DFT results

Crystal	Symmetry	Case	measured	Functional	Remark	Result
lead iron tin oxide (PbFe$_2$SnO$_6$)	R3	[0001] axis strained uniaxially by -2.4%	-	DFT (PBEsol)	-	magnetic moment per atom 0.00 μB/atom
strontium lead niobium oxide (SrPbNb$_2$O$_6$)	P4/mmm	-	-	DFT (PBE)	-	unit cell dimension a 4.066 Å; length of lattice vector c 8.167 Å; volumetric mass density 7.091 g cm⁻³; average nearest-neighbor distance 2.197 Å; minimum distance from O to its nearest neighbors 2.018 Å; longest O–X distance (X = first-shell neighbor) 2.065 Å
tungsten niobium vanadium oxide (WNb$_2$VO$_8$)	Pm	[100] axis strained uniaxially by -1.5%	-	DFT (PBEsol)	-	unit cell dimension a 4.745 Å; b lattice parameter 2.861 Å; length of lattice vector c 9.727 Å; volumetric mass density 6.900 g cm⁻³; average nearest-neighbor distance 1.967 Å; minimum distance from O to its nearest neighbors 1.906 Å
indium gallium nitride (InGaN$_2$)	R$\bar{3}$m	-	In0.5Ga0.5N (alloy, wurtzite, P63mc): band gap = 1.75 eV (film, 295 K, optical absorption)	HSE03	-	computed electronic band gap 1.29 eV
Si$_2$CO$_6$	C2	[010] axis strained uniaxially by -2%	-	SevenNet-l3i5 (machine-learned potential)	-	atomic volume 10.7 Å3/atom
Hf5S2Se8	P-3m1	P-3m1 order with 10% unlike pairs	HfS0.4Se1.6 (alloy, CdI2-type layered hexagonal, P-3m1): band gap = 1.35 eV (300 K, optical absorption)	HSE06@PBE	-	computed electronic band gap 1.01 eV
beta-AlCo	-	-	-	DFT (PBEsol)	without LO-TO splitting	top zone-centre optical mode 341 1/cm
Sc$_2$Ge$_2$Te$_5$	P3m1	36% unlike-species pairs, P3m1 ordering	-	rev-vdW-DF2	-	volumetric mass density 5.621 g cm⁻³; average nearest-neighbor distance 2.858 Å; unit cell dimension a 4.094 Å; length of lattice vector c 35.54 Å
CuAu-ordered Ga$_2$AsSb	-	-	-	optB88-vdW	-	elastic constant C$_{44}$ 40.62 GPa; Poisson's ratio ν$_H$ in the Hill approximation 0.243; Vickers hardness (empirical model) 4.795 GPa; polycrystalline P-wave velocity 4.280 km/s; speed of sound (shear waves, polycrystal) 2.494 km/s; Debye temperature (elastic) 273.4 K
pyrochlore Lu2Zr2O7	Fd-3m	-	-	DFT (PBEsol)	-	compression modulus 182 GPa
Ru-Co-Ni compound RuCoNi	P3m1	ε$_{biax}$ = +3% in the (0001) plane, all other strains zero	-	DFT (PBEsol)	-	average nearest-neighbor distance 2.512 Å; minimum distance from Co to its nearest neighbors 2.501 Å; longest Co–X distance (X = first-shell neighbor) 2.634 Å
double perovskite Ba$_2$MgTeO$_6$	-	-	-	DFT (PBE)	-	Voigt–Reuss–Hill shear modulus 70.50 GPa; Hill-averaged Young's modulus 174.9 GPa; elastic constant C$_{11}$ 177.8 GPa; elastic constant C$_{12}$ 79.81 GPa; elastic constant C$_{44}$ 89.99 GPa
MAX-phase GaTi$_2$C	-	-	-	DFT (PBEsol)	-	density of states N(E) averaged over approximately E$_F$ ± 0.2 eV 0.329 states/eV per atom
VSbO$_5$	Amm2	-	-	HSEsol	-	computed smallest direct gap 1.999 eV
Co-Cu-Al compound CoCuAl$_2$	P4/mmm	P = 7.5 GPa	-	LAK	-	density of states N(E) averaged over approximately E$_F$ ± 0.2 eV 0.418 states/eV per atom
NbWTi2O8	Cm	+1% biaxial strain in the (001) plane	-	DFT (r2SCAN)	-	computed electronic band gap 0.00 eV
FeNbO4	I-4m2	-	-	vdW-DF-C09	not the ground state	E$_{form}$ -2.15 eV atom⁻¹
molybdenum sulfide (MoS$_2$)	-	two-dimensional crystal	-	PET-MAD-S 1.6+D3(BJ) (machine-learned potential)	without LO-TO splitting	top zone-centre optical mode 438 1/cm
Fe-Co-Pt-Ni compound FeCoPtNi	P2/m	-	-	SevenNet-0 (machine-learned potential)	-	atomic volume 12.3 Å3/atom
bismuth sulfide (Bi$_2$S$_3$)	-	two-dimensional crystal	-	DFT (PBEsol)	-	computed smallest direct gap 1.410 eV
hafnium vanadium nitride (Hf$_2$VN$_3$)	P$\bar{3}$m1	biaxially strained by +2.4% in the (11$\bar{2}$0) plane	-	DFT (r2SCAN)	-	density of states N(E) averaged over approximately E$_F$ ± 0.4 eV 0.416 states/eV per atom; elastic strain energy 13.06 meV/atom; average in-plane stress (tensile positive) 8.737 GPa
alpha-LiAlO2	R-3m	-	-	DFT (r2SCAN)	-	computed smallest direct gap 7.500 eV
SnSi$_5$C$_6$	P3m1	P = 6 GPa	-	GW (G0W0 from PBEsol)	-	computed electronic band gap 1.32 eV
Al$_4$Sb$_3$As	P$\bar{4}$3m	-	-	PET-MAD-S 1.6 (machine-learned potential)	-	atomic volume 27.8 Å3/atom